AlB₃N₄ in P-4m2, tetragonal, biaxially strained by -0.75% in the (100) plane / PBEsol / longitudinal wave speed c_L in a polycrystal 13.85 km/s / transverse sound velocity v_t of the polycrystalline aggregate 8.484 km/s / Debye temperature (elastic) 1471 K
rhombohedral sodium azide / SevenNet-l3i5 (machine-learned potential) / enthalpy of formation -0.16 eV per atom [experimental value: formation enthalpy = 21.3 kJ/mol (at 298 K)]
AlRu in P6₃/mmc, hexagonal, with the lattice vectors of AlCu / PBEsol / mean nearest-neighbour distance 2.570 Å / average of the 12 shortest interatomic distances from the Ru site 2.658 Å
CsCl-type MgAg / optB88-vdW / mean atomic volume 18.3 Å³/atom [experimental value: volume = 18.16 Å³/atom (diffraction)]
antifluorite disodium selenide, biaxially strained by -0.5% in the (111) plane / PBEsol / strain energy 0.280 meV/atom / mean in-plane normal stress in the tension-positive convention -0.260 GPa
ordered Ta₀.₅Nb₀.₅C in P4/mmm, tetragonal / PBE / N(E) within ~0.2 eV of E_F 0.343 states/eV per atom / mean Fermi velocity ⟨v_F⟩ 8.531 10⁵ m/s
CaRh₂P₂ in I4/mmm, tetragonal / PBEsol / N(E) within ~0.2 eV of E_F 0.566 states/eV per atom / unscreened plasma energy averaged over polarisation directions 3.039 eV / ab-plane unscreened plasma frequency 2.488 eV / c-axis Drude plasma frequency 3.914 eV / product of resistivity and electron mean free path, averaged over directions 20.08 10⁻¹⁶ Ω m² / (ρλ)_ab 28.41 10⁻¹⁶ Ω m²
WHfC₂ in P-6m2, hexagonal / PBEsol / electron-phonon resistivity at 300 K 58.5 μΩ-cm